Simulation summary

## huntite-type gadolinium iron borate
r2SCAN+U results
compression modulus: 181 GPa

## L12 FePt3
revTPSS results
remark: in its own antiferromagnetic order
magnetic moment: 0.0 μB per atom
measured: FePt3 (disordered, Fm-3m): saturation moment per atom 1 μB (disordered by plastic deformation, 24.9 at.% Fe)

## lithium hydroxide [P4/nmm]
LDA results
volume per atom: 8 Å^3/atom
measured: volume 9.08 Å³/atom (diffraction)

## orthorhombic gadolinium orthoferrite
revPBE results
ε∞: 10.3